crystal, space group, measured, functional, bulk modulus [GPa]
La3S4, I-43d, bulk modulus 74 GPa, PBE+D3, 83
rock-salt EuTe, -, bulk modulus 40 GPa, r²SCAN0, 36
monoclinic EuPO4, -, bulk modulus 127 GPa (polycrystal), r²SCAN+D4, 121
calcite CaCO3, R-3c, "bulk modulus 69 GPa (calcite, 298 K)", "BLYP, Reuss's bound, as under hydrostatic pressure", 68
NaCrSi2O6, C2/c, "bulk modulus 127.5 GPa (single crystal, single-crystal X-ray P-V data to 9.28 GPa)", HSE06+D3, 137
wolframite-type ZnWO4, -, "bulk modulus 145 GPa (wolframite, powder, high-pressure x-ray diffraction)", r²SCAN+D3, 167
Rh, -, bulk modulus 270 GPa (fcc), r²SCAN0, 310
NiSO4·H2O, C2/c, "bulk modulus 60 GPa (monoclinic kieserite type (alpha), high-pressure crystallography)", vdW-DF2, 62